{"compound": "Sn2Pb6Se5Te3", "space_group": "Pm", "method": "HSE06@PBE", "calculated minimum direct band gap [eV]": 0.607}
{"compound": "rocksalt magnesium sulphide", "system": "uniaxial strain ∥ [001]: -1.5%", "method": "LDA", "calculated minimum direct band gap [eV]": 3.635}
{"compound": "tungsten disulphide", "system": "two-dimensional (2D) nanosheet", "method": "WC", "calculated minimum direct band gap [eV]": 1.917}
{"compound": "trigonal WMoSe₂Te₂", "space_group": "P3m1", "method": "RPBE", "calculated minimum direct band gap [eV]": 1.107}
{"compound": "cuprite copper(I) oxide", "method": "r²SCAN", "calculated minimum direct band gap [eV]": 0.794, "expt.": "band gap = 2.1 eV (direct)"}
{"compound": "chalcopyrite silver aluminium selenide", "system": "-4.5% (100) biaxial strain, out-of-plane dimension fixed", "method": "GGA-PBE", "calculated minimum direct band gap [eV]": 1.380, "expt.": "unstrained AgAlSe2 (I-42d): band gap = 2.55 eV"}
{"compound": "hexagonal stannic oxide", "space_group": "P6₂22", "method": "HSE", "calculated minimum direct band gap [eV]": 3.788, "expt.": "SnO2 (P42/mnm): band gap = 3.6 eV (n-type)"}
{"compound": "orthorhombic Ga₃Al₂As₂Sb₃", "space_group": "Imm2", "system": "[001]–[010] shear strain: +1.8%", "method": "GGA-PBEsol", "calculated minimum direct band gap [eV]": 0.304}